Calculated properties

At the PET-OMAD-S (machine-learned potential) level, NbPtGa [F-43m] shows a shear modulus (Hill average) of 64.80 GPa, a Young's modulus (Hill average) of 171.8 GPa, an elastic constant C11 of 226.1 GPa, an elastic constant C12 of 134.0 GPa, an elastic constant C44 of 81.46 GPa and a Poisson's ratio (Hill average) of 0.326.

At the HSE06 level, Mg$_4$ZnS$_3$Se$_2$ [R3m] (biaxial ε$_∥$ = -0.5%, (0001) plane) shows a calculated smallest direct gap of 3.270 eV.

At the mTASK level, ordered In$_{0.5}$Ga$_{0.5}$I$_3$ [C2] shows a hole mass (harmonic mean over directions) of 1.204 m_e.

According to PBEsol, bronze-phase titanium dioxide (+0.75% shear, axes [001] and [010]) has an energy relative to the unstrained cell of 0.122 meV/atom and a shear stress of 0.441 GPa.

At the r²SCAN level, Tl6AsPO8 [P3] shows a formation energy of -1.43 eV per atom.

At the PBEsol level, Al$_4$BAs$_4$Sb [R3m] shows an elastic constant C44 of 33.13 GPa, a Poisson's ratio (Hill average) of 0.285, a Vickers hardness (empirical estimate) of 5.385 GPa, a longitudinal speed of sound in a polycrystal of 5.416 km/s, a transverse speed of sound in a polycrystal of 2.972 km/s and an elastic Debye temperature of 350.9 K.

According to HSE06, ordered In$_{0.8}$Ga$_{0.2}$As [R3m] has a calculated band gap of 0.29 eV. In the lab, In0.8Ga0.2As (alloy, zinc blende, F-43m) shows a band gap of 0.52 eV (film, 300 K, photoluminescence).

According to r²SCAN, NiAu$_2$Zn$_3$ [P4/mmm] has a lattice constant a of 3.007 Å, a lattice constant c of 9.465 Å, a density of 12.59 g/cm³ and a mean distance to the nearest neighbour of 2.611 Å.

According to r²SCAN, tetragonal KN3 [I4/mcm] (-1% uniaxial strain along [100]) has a lowest optical phonon at the zone centre (negative if imaginary) of 103.6 cm⁻¹, a mean electronic relative permittivity of 2.486 and a long-wavelength refractive index (mean over directions) of 1.577. In the lab, unstrained KN3 (I4/mcm) shows an electronic permittivity of 2.3.

According to PBEsol, Sr$_4$ZnTl [P4/mmm] (remark: without LO-TO splitting) has a highest zone-center phonon of 112 cm⁻¹.

At the r²SCAN level, InAl$_3$BiAs$_3$ [Pm] (remark: without LO-TO splitting) shows a highest zone-center phonon of 355 cm⁻¹.

At the PBEsol+DMFT level, Ca$_2$CuO$_3$ (dicalcium cuprate) [Immm] (+1.5% uniaxial deformation along [001], cell otherwise fixed) shows a largest lasting moment of a d shell in the paramagnet of 0.761 μB and a largest instantaneous moment of a d shell of 0.909 μB.

According to MEAM (force field), FeCoNi2 [P4/mmm] (+2% biaxial strain in the (001) plane, other dimensions held) has an energy relative to the unstrained cell of 11.88 meV/atom and a mean in-plane stress, positive in tension of 8.019 GPa.

At the r²SCAN level, Sr2SnSe3 [P-3m1] shows a lowest optical phonon at the zone centre (negative if imaginary) of 31.39 cm⁻¹.

According to PET-OMat-S (machine-learned potential), Cs$_2$YSbTe$_4$ [P2/m] has a formation energy of -0.97 eV per atom.

At the mBJ level, NaRb2TlF6 [R-3] shows a calculated band gap of 5.87 eV.

At the r²SCAN level, Li2PdH6 [Fm-3m] shows a density of 2.826 g/cm³, a mean distance to the nearest neighbour of 1.782 Å, a lattice constant a of 6.671 Å and a mean distance from the Li site to its 12 nearest neighbours of 2.359 Å.

At the HSE06 level, BaAu2HfSe3S [P1] shows an electron effective mass of 0.58 electron masses.

According to HSE06+BSE, TlSbF$_6$ (thallium hexafluoroantimonate) [C2/m] (biaxial ε$_∥$ = +0.5%, (001) plane) has a binding energy of the lowest direct exciton of 2.438 eV, an energy of the lowest bright exciton of 3.553 eV and a refractive index at 589 nm with excitons of 1.719.

According to HISS+SOC, In$_3$SbTe$_2$ (IST) [Immm] has a volume of 28.8 Å³ per atom.

At the rVV10 level, HfTh$_2$O$_3$I$_6$ [Cm] shows a calculated band gap of 1.19 eV.

At the HSE12s level, LiYPdSi [F$\bar{4}$3m] shows a calculated smallest direct gap of 1.046 eV.

According to HSE06, double perovskite Ba2ScNbO6 [Fm-3m] (at 8 GPa) has a calculated band gap of 4.30 eV.

At the r²SCAN level, BeHgZnTe$_3$ [Imm2] shows a volume of 28.6 Å³ per atom.